Calculated properties

DFT (r2SCAN) run on B2 PtAl [Pm-3m] finished: atomic volume = 14.4 A^3/atom
rSCAN run on Zr2Ti4NbN7 [R-3m], under 3 GPa finished: atomic volume = 10.3 A^3/atom
SevenNet-0+D3(BJ) (machine-learned potential) run on BiVC2 [P63mc] (remark: doubtful: it relaxed to a cell whose proportions differ from the given one's by over 8%) finished: atomic volume = 14.6 A^3/atom
PET-OMAD-S (machine-learned potential) run on TeSe3 [P4/mmm], +1.6% uniaxial strain parallel to [001] finished: atomic volume = 24.2 A^3/atom
AM05 run on indium(III) nitride finished: atomic volume = 15.6 A^3/atom [experimental value: volume = 15.39 Å³/atom (diffraction)]
PET-OMat-S (machine-learned potential) run on Ir2Pd [I4/mmm], (001) plane strained biaxially by +0.8% finished: atomic volume = 14.9 A^3/atom
MACE-MPA-0 (machine-learned potential) run on HfZr2TaN4 [P4mm] finished: atomic volume = 11.8 A^3/atom
WC run on zinc silicon nitride [P3m1], -0.5% uniaxial strain parallel to [0001] finished: atomic volume = 10.4 A^3/atom